First-principles data

Calculations on B<sub>4</sub>VW [Pmma] (2/2 SL) with LDA yield a DOS near E<sub>F</sub> (about ±0.4 eV) of 0.462 states/eV per atom.
Calculations on BaMgSi<sub>2</sub>SrZn [Pmm2] (1/1 SL) with r2SCAN+rVV10 yield a calculated band-gap energy of 0.0 eV.
With PBEsol, we obtain for NaLiTa2O6 [R3] (2 + 2 superlattice) a CBM effective mass of 0.73 m_0.
Calculations on Al<sub>3</sub>Co<sub>2</sub>Pt [P4/mmm] with r2SCAN yield a ΔH<sub>f</sub> of -0.7 eV/atom.
With HSE06+BSE, we obtain for GaNb<sub>2</sub>O<sub>8</sub>Sc [P-1] (2/2 SL) a lowest direct exciton binding energy of 0.549 eV, a lowest bright exciton energy of 4.477 eV and a refractive index n at 589 nm with electron-hole interaction of 2.334.
With PBEsol, we obtain for CoNi3Se4 [P-43m] an atomic volume of 18 Å^3/atom.
With r2SCAN, we obtain for C<sub>2</sub>SSeY<sub>4</sub> [R3m] (2/2 SL) (remark: doubtful) a m<sub>h</sub>* (harmonic average over directions) of 0.717 m_0.
With r2SCAN, we obtain for CaMg<sub>2</sub>S<sub>3</sub> [P-3m1] a CBM effective mass of 0.49 m_0.
Calculations on AsPS<sub>2</sub>U<sub>2</sub> [P4/nmm] (2/2 SL) with PBEsol yield an atomic volume of 18 Å^3/atom.
With r2SCAN, we obtain for Gd<sub>2</sub>KRbS<sub>2</sub>Se<sub>2</sub> [Pm] (2/2 SL) a total magnetic moment per atom of 1.8 Bohr magnetons per atom.
Calculations on AsSU [P4/nmm] with PET-OMat-S (machine-learned potential) yield an atomic volume of 20 Å^3/atom. As measured, it has a volume of 20.41 Å³/atom (diffraction).
With HISS, we obtain for Ge<sub>3</sub>SiTaZr [Pmm2] (1/1 SL) a DOS near E<sub>F</sub> (about ±0.4 eV) of 0.317 states/eV per atom.
With PBEsol, we obtain for Ru<sub>2</sub>Si<sub>2</sub>Zr [I4/mmm] a ΔH<sub>f</sub> of -0.8 eV/atom.
With HSE06, we obtain for Pt<sub>2</sub>Sc<sub>3</sub>Ti [P4/mmm] a calculated band-gap energy of 0.0 eV.
Calculations on S<sub>2</sub>Sc<sub>3</sub>Si [Immm] with HSE12+SOC yield a calculated band-gap energy of 0.0 eV.
With SevenNet-l3i5 (machine-learned potential), we obtain for Au<sub>2</sub>TaWZr<sub>4</sub> [P4/mmm] (1/1 SL) a K<sub>0</sub> of 135 GPa.